At the PBEsol level, Pt2NCl (P-4m2, no. 115) ((001) plane strained biaxially by +1.6%) (remark: without LO-TO splitting) shows a highest-frequency Γ mode without LO–TO splitting of 732 cm⁻¹.
At the rev-vdW-DF2 level, HfSSe (P3m1) shows a polycrystalline shear modulus in the Voigt-Reuss-Hill approximation of 25.79 GPa, an E_VRH of 62.59 GPa, an elastic stiffness c11 of 130.3 GPa, an elastic stiffness c12 of 25.51 GPa and an elastic stiffness c13 of 8.61 GPa.
At the PET-MAD-S 1.6 (machine-learned potential) level, ZrCuHg2 (F-43m, no. 216) ((001) plane strained biaxially by +2%) shows a total energy per atom referenced to zero strain of 2.572 meV per atom and an average in-plane normal stress (+ tensile, − compressive) of 1.124 GPa.
At the SevenNet-l3i5 (machine-learned potential) level, AgWO3 (Pm-3m, no. 221) shows a bulk modulus B of 155 GPa.
At the r²SCAN level, VMoO5 (P4/n, no. 85) shows a unit-cell parameter a of 6.587 Å, a lattice parameter c of 4.250 Å, a mass per unit volume of 4.087 g/cc, a mean nearest-neighbour (NN) spacing of 1.724 Å, a minimum first-shell coordination distance d_min of Mo of 1.768 Å and a distance from molybdenum to the furthest atom in its first coordination sphere of 1.768 Å. Experimentally, it has a = 6.608 Å.
At the PBEsol level, sphalerite (ZnS) ([001]–[110] shear strain: +3.6%) shows a theoretical E_g^dir of 1.971 eV. Measurements on unstrained ZnS (zincblende, F-43m) find a band gap of 3.68 eV (300 K).
At the PBE level, ScVSi2 (Pmc21, no. 26) (under uniaxial strain of +1.5% in the [001] direction) shows a volume per atom of 15.5 Å³ per atom.
At the Stillinger-Weber (force field) level, ordered CdS0.625Se0.375 (Pm, no. 6) shows a volume per atom of 25.9 Å³ per atom.
According to PBE+D3(BJ), ordered Ta0.5Nb0.5Te2 (P-3m1, no. 164) has a mass per unit volume of 8.539 g/cc, a mean nearest-neighbour (NN) spacing of 2.788 Å, a unit-cell parameter a of 3.634 Å, a lattice parameter c of 26.66 Å and an average nearest-neighbor distance at the 3-coordinate Te site of 2.788 Å.
At the PBEsol level, AlMoN2 (P-3m1, no. 164) (at 6 gigapascals) shows a volume per atom of 8.9 Å³ per atom.
According to HSE06@PBE, a 2D slab of GaS has a theoretical E_g^dir of 3.465 eV.
According to PBE, IrNi5Cu2Al8 (Cmmm, no. 65) has a mean density of states in a window of roughly ±0.4 eV centred on E_F of 0.360 states/eV per atom.
At the GFN1-xTB (tight binding) level, PbTe (Pm-3m, no. 221) shows a volume per atom of 25.5 Å³ per atom. As measured, PbTe (Fm-3m) has a volume of 33.36 Å³/atom (120 K, diffraction).
At the LDA level, PtTe (P42/mmc, no. 131) (remark: doubtful: it includes the strain energy of another functional's geometry) shows a formation enthalpy of -0.13 eV per atom.
At the PBEsol level, a 2D slab of TiZrPTe2 (in-plane uniaxial ε = +4.8%, ⊥ shortest lattice translation) shows a mean density of states in a window of roughly ±0.2 eV centred on E_F of 0.479 states/eV per atom, a total energy per atom referenced to zero strain of 16.83 meV per atom and a uniaxial stress as force per unit width (positive for tension) of 4.960 N/m.
According to PBE, L12 ScPt3 (Pm-3m, no. 221) (remark: without LO-TO splitting) has a highest-frequency Γ mode without LO–TO splitting of 219 cm⁻¹.
At the r²SCAN level, Ba2LaCu2TlO7 (Pmm2, no. 25) (under uniaxial strain of +0.5% in the [001] direction) shows a unit-cell parameter a of 3.897 Å, a lattice parameter b of 12.63 Å, a lattice parameter c of 3.953 Å, a mass per unit volume of 7.314 g/cc, a mean nearest-neighbour (NN) spacing of 2.172 Å and a minimum first-shell coordination distance d_min of Ba of 2.618 Å.
At the PBE level, ordered W0.25Mo0.75N (C2/m, no. 12) ((001) plane strained biaxially by +1.5%) shows a mean density of states in a window of roughly ±0.2 eV centred on E_F of 0.487 states/eV per atom, a total energy per atom referenced to zero strain of 10.28 meV per atom and an average in-plane normal stress (+ tensile, − compressive) of 10.61 GPa.
At the PBE level, MgGeN2 (R-3m) (-1.6% uniaxial strain along [0001]) shows a unit-cell parameter a of 2.997 Å, a lattice parameter c of 14.79 Å, a mass per unit volume of 5.411 g/cc, a mean nearest-neighbour (NN) spacing of 2.091 Å, a minimum first-shell coordination distance d_min of N of 2.056 Å and a distance from nitrogen to the furthest atom in its first coordination sphere of 2.197 Å. In experiments on unstrained MgGeN2 (Pna21), the density is 4.41 g/cm³ (X-ray density, X-ray powder diffraction).
According to EAM (force field), CoFeNi2 (P4mm, no. 99) (under uniaxial strain of -1% in the [001] direction) has a total energy per atom referenced to zero strain of 0.230 meV per atom and a uniaxial stress (+ tensile, − compressive) of -0.630 GPa.
At the HSE06 level, a sheet of Bi2Se2Te shows a theoretical E_g^dir of 1.962 eV.
According to r²SCAN, ThSbTe (P4/nmm) (+2% biaxial strain in the (100) plane, other dimensions held) (remark: doubtful) has a mean density of states in a window of roughly ±0.2 eV centred on E_F of 0.445 states/eV per atom.
According to HSE06, TiO2 (P6222, no. 180) (-4.5% (11-20) biaxial strain, out-of-plane dimension fixed) has a theoretical band gap E_g of 5.43 eV. When unstrained TiO2 (phase not stated) is measured, the band gap is 3.0 eV (298 K).
At the PET-OMAD-S (machine-learned potential) level, RuNiCu (Fmm2, no. 42) (at 10 gigapascals) shows a volume per atom of 11.5 Å³ per atom.